formula, symmetry, theory, B_0 [GPa], expt.
Li, Fm-3m, DFT-LDA, 16, Li (Im-3m): bulk modulus 11.5 GPa (compressibility)
wurtzite BeO, P63mc, PET-OMAD-S (machine-learned potential), 209, bulk modulus 212 GPa